First-principles data

| formula | space group | expt. | functional | result |
|---|---|---|---|---|
| chalcopyrite CdGeAs2 | I-42d | band gap = 0.53 eV (0 K), band gap = 0.57 eV | HSE06 | calculated minimum direct band gap 0.52 eV; calculated electronic band gap E_g with SOC included 0.46 eV; calculated direct band gap with SOC 0.46 eV |
| Al2NbRh3 | P4/mmm | - | r²SCAN | zz component of the Nb electric-field-gradient tensor in its principal axis system -1.71 ×10²¹ V/m²; electric field gradient asymmetry η at the niobium nucleus 0.00; magnitude of C_Q(Nb) 13.2 MHz; highest Nb NQR frequency 2.20 MHz; zz component of the Al electric-field-gradient tensor in its principal axis system -0.20 ×10²¹ V/m²; electric field gradient asymmetry η at the aluminum nucleus 0.00 |